Computed values

According to LDA, a neutral ruthenium-on-cobalt antisite defect in RuIrCo [P3m1] (27-site supercell) (remark: doubtful) has a total spin moment ms of the cell of 4.992 μ_B.
Experiment gives MnTiO3 (R-3) a volume of 10.89 Å³/atom (diffraction). At the PET-OMat-S (machine-learned potential) level, pyrophanite (MnTiO3) [R-3] (remark: not the ground state) shows a mean atomic volume of 11 Å3/atom.
At the r2SCANh level, a (0 1 0) slab of HfSiO₄ [Cmmm] (thickness t = 13.0 Å) shows a valence band maximum below the vacuum level of 8.1 eV.
According to r2SCAN, a (1 1 0) slab of Heusler TiFe₂Sn (thickness t = 10.5 Å) (remark: doubtful) has a surface formation energy of 2.4 J m-2.
According to PBEsol, a neutral aluminum vacancy in Ni₆AlBi [P4/mmm] (32-site supercell) has a near-Fermi-level density of states (DOS, window half-width ≈ 0.4 eV) of 0.818 states/eV per atom, a spin polarisation near the Fermi level of -20.81 %, a total spin moment ms of the cell of 3.467 μ_B and a maximum atom-resolved spin moment of 0.293 μ_B.
According to LDA+SOC, a (010) surface slab of TiSi (~8 Å thick, outermost Ti replaced by W) has a near-Fermi-level density of states (DOS, window half-width ≈ 0.2 eV) of 0.696 states/eV per atom.
At the rev-vdW-DF2 level, a (0 0 1) slab of β-Co (thickness t = 8.7 Å) shows a near-Fermi-level density of states (DOS, window half-width ≈ 0.2 eV) of 1.205 states/eV per atom, a spin polarisation near the Fermi level of -75.72 % and a maximum atom-resolved spin moment of 1.799 μ_B.
According to PBEsol, a (1 0 0) slab of Si₅C [Imm2] (thickness t = 3.5 Å) has an average nearest-neighbor distance of 1.961 Å, a slab thickness d between the centres of the outermost atoms of 2.691 Å and a minimum distance between any two atoms of 1.794 Å.
According to PBE, the (010) surface of Ge5SSeTe3 [Cm] (8.2 Å film) has a surface formation energy of 0.2 J m-2.
According to MACE-MPA-0 (machine-learned potential), WIrO₄ [Cmmm] (remark: doubtful: it relaxed to a cell whose proportions differ from the given one's by over 8%) has a mean atomic volume of 12 Å3/atom.
At the PET-OMat-S (machine-learned potential) level, Co₂PtNiAl₄ [P4/mmm] shows a C44 of 107.8 GPa.
According to r2SCAN, a (112̄0) slab of YAlO₃ [R3̄c] (thickness t = 8.0 Å) has a valence band maximum below the vacuum level of 6.7 eV.
According to PW91, a cadmium atom occupying a magnesium lattice site (11-fold site) in Mg₃Au [P6₃/mmc] ((0001)-oriented, in-plane biaxial strain of -0.8%, 1 of 24 sites doped) has a near-Fermi-level density of states (DOS, window half-width ≈ 0.4 eV) of 0.290 states/eV per atom.
At the r2SCAN level, InGaN2 [Cm] shows a length of lattice vector a of 12.46 Å, a b-axis lattice constant of 3.346 Å and a lattice constant c of 7.959 Å.
According to HSE06, Si2GeSn [Pm] (under +1.5% of biaxial strain in the (010) plane ({11-20} on the underlying hexagonal axes)) has a calculated gap between the highest occupied and lowest unoccupied levels of 0.084 eV.
As measured, SnS (Pnma) has a = 11.4, b = 4.091, c = 4.21 Å (diffraction, on the paper's own axes) and a density of 5.19 g/cm³ (GeS type, X-ray density, X-ray diffraction). At the PBE level, alpha-SnS [Pnma] shows a length of lattice vector a of 11.47 Å, a b-axis lattice constant of 4.018 Å, a lattice constant c of 4.436 Å, a density ρ of 4.898 g/cm^3, an average nearest-neighbor distance of 2.649 Å and a minimum distance between any two atoms of 2.649 Å.
At the RPBE level, a neutral aluminum-on-arsenic antisite defect (site 1 of 6) in In₅AlAs₆ [P1] (24-atom cell, μi = μi(pure element)) (remark: doubtful: it includes the strain energy of another functional's geometry) shows a formation energy of 2.1 eV.
According to PBEsol, Cu₃Zn₂Pd [P3̄m1] has a calculated energy band gap of 0.0 eV.
At the PBE+D3(BJ) level, TiPtSe₄ [P3̄m1] shows a length of lattice vector a of 3.646 Å and a lattice constant c of 21.56 Å.
When undoped Al2O3 (θ, C2/m) is measured, the band gap is 7.4 eV. At the PBE0@PBE level, a neutral oxygen vacancy (site 1 of 3) in θ-Al₂O₃ (30-site supercell) shows a calculated maximum gap around the Fermi energy of 4.953 eV and a calculated gap between the highest occupied and lowest unoccupied levels of 4.953 eV.
At the HSE06 level, a phosphorus atom occupying a sulfur lattice site in HfSSe [P3̄m1] (12.5% P-doped) (remark: doubtful) shows a calculated maximum gap around the Fermi energy of 0.761 eV, a total spin moment ms of the cell of 0.499 μ_B and a maximum atom-resolved spin moment of 0.080 μ_B.
According to PBE, a (101̄0) slab of TaNbN₂ [P3̄m1] (thickness t = 7.6 Å) has an average nearest-neighbor distance of 2.159 Å, a slab thickness d between the centres of the outermost atoms of 6.313 Å and a minimum distance between any two atoms of 2.089 Å.
At the HSE06@PBE level, the (11-20) surface of Na2PtC2 [P-3m1] (4.5 Å film) shows a calculated direct band gap of 1.563 eV.
At the PBEsol level, a neutral Mg-on-Ti antisite in Mg2TiSiO6 [R3] (40-atom cell, from the pure elements) shows a formation energy of 6.5 eV.
At the PBEsol level, a neutral native indium interstitial in In₃NAs₂ [P3m1] (24-site supercell) shows a near-Fermi-level density of states (DOS, window half-width ≈ 0.4 eV) of 0.155 states/eV per atom.
At the HSE06@PBE level, a 2D form of SnGeSe₂ [Pmc2₁] (2-layer stack) shows a calculated direct band gap of 1.427 eV.
According to optB88-vdW, a sheet of WMoS2Se2 [Pm] (2 layers) has a valence band maximum below the vacuum level of 5.4 eV.
When CuCl (zincblende, F-43m) is measured, the density is 4.136 g/cm³. According to PBE+D3(BJ), CuCl [P4₂/ncm] has a length of lattice vector a of 3.865 Å, a lattice constant c of 11.29 Å, a density ρ of 3.898 g/cm^3, an average nearest-neighbor distance of 2.161 Å and a mean interlayer distance of 5.646 Å.
According to r2SCAN, Ga₆Al₅InAs₃Sb₉ [Cm] has a directional harmonic mean hole mass ⟨1/mh*⟩⁻¹ of 0.124 m₀ and a mixing energy relative to Ga₂Al₂AsSb₃ and Ga₂In₂AsSb₃ in the R3m structure of -4.330 meV atom⁻¹.
At the MACE-MPA-0 (machine-learned potential) level, a neutral titanium vacancy (next to 4 C and 2 N) in Ti₄C₃N [Pm3̄m] (32-atom cell, μi = μi(pure element)) shows a formation energy of 6.7 eV.
At the PBEsol level, Ti₂SiGe [C2/m] (remark: doubtful: it includes the strain energy of another functional's geometry) shows an E_f of -0.6 eV/atom.
At the PBE level, an indium atom occupying a cadmium lattice site (site 2 of 2) in MgCd₂Zn₃O₆ [P3m1] (1/6 substitution) shows a length of lattice vector a of 3.393 Å, a lattice constant c of 16.67 Å, a mean distance between the dopant and its 4 nearest neighbours of 2.101 Å and a change in average atomic volume of 0.241 %.